First-principles data

compound; space group; system; functional; result; measured
GeS2; Fd-3m, #227; -; evGW0@PBEsol; calculated minimum direct band gap 1.363 eV; -
BaPbHgO2Cl2; Cm, #8; -; HLE17; calculated minimum direct band gap 3.835 eV; -
ZnSnSSe; P63mc, #186; -0.5% biaxial strain in the (0001) plane; revM11; calculated minimum direct band gap 5.430 eV; -
WMo3Se8; P-6m2, #187; -; evGW0@r2SCAN; calculated minimum direct band gap 2.054 eV; -
AgScSe2; P42/m; -; DFT (r2SCAN); calculated minimum direct band gap 2.563 eV; -
C7H3F2P; P21/m, #11; -; evGW0@r2SCAN; calculated minimum direct band gap 5.227 eV; -
stannite Cu2CdSnS4; I-42m, #121; +1% uniaxial strain along [100]; r2SCANh; calculated minimum direct band gap 1.028 eV; unstrained Cu2CdSnS4 (I-42m): band gap 1.37 eV
AsInPbCl6; P312; -; r2SCAN0; calculated minimum direct band gap 3.715 eV; -
BaSrTi2O6; Pmm2; -; evGW0@r2SCAN; calculated minimum direct band gap 4.465 eV; BaSrTi2O6 (alloy, Pm-3m): smallest direct gap 3.96 eV (film, optical transmittance)
BeHg3S4; P-43m, #215; at 0.5 GPa; DSH; "calculated minimum direct band gap 1.595 eV; median of the optical transition energies 5.667 eV"; -
SO3; P21/c; +2% uniaxial strain along [001], other dimensions held; HSE06+D3(BJ); calculated minimum direct band gap 7.619 eV; -
RbYIn2Cl6; R3; -; evGW0@r2SCAN; calculated minimum direct band gap 6.369 eV; -
BaAl2SnO6; R-3; on the lattice of BaAl2PbO6; DD-r2SCANH; calculated minimum direct band gap 6.949 eV; -
Zr2TiS2Se4; P3m1, #156; -; r2SCAN+rVV10; calculated minimum direct band gap 0.282 eV; -
Pb2CdSnS4; R-3m, #166; -; GW (G0W0@r2SCAN); calculated minimum direct band gap 0.772 eV; -
perfluoronaphthalene (C10F8); -; -; DFT (LDA); calculated minimum direct band gap 2.956 eV; -
MgPb3Sn2S6; P3m1; -; hybrid DFT (HSE06); calculated minimum direct band gap 0.502 eV; -
CdZn3O4; R-3m, #166; -2% biaxial strain in the (0001) plane; hybrid DFT (HSE06); "calculated minimum direct band gap 1.962 eV; median of the optical transition energies 9.280 eV"; CdZn3O4 (alloy, P63mc): band gap 2.46 eV (film, near-band-edge luminescence)
Sc2Si4O11; P-1, #2; +1.6% uniaxial strain along [100], other dimensions held; DSH; calculated minimum direct band gap 8.426 eV; -
Sn4Ge4SeSTe6; P-1, #2; -; HSE12s; calculated minimum direct band gap 0.361 eV; -
SO2; Aea2, #41; at 0.5 GPa; HSE06+D3; "calculated minimum direct band gap 5.125 eV; hole effective mass (harmonic mean over directions) 1.871 m_0"; -
CsMg3CdAs3; Pmm2; -; hybrid DFT (HSE06); calculated minimum direct band gap 1.890 eV; -
Al2SSe2; Cc, #9; -0.5% uniaxial strain along [001]; GLLB-SC; calculated minimum direct band gap 4.811 eV; -
Cd4HfSiO8; P2/m; -; HSE06@PBE; calculated minimum direct band gap 2.767 eV; -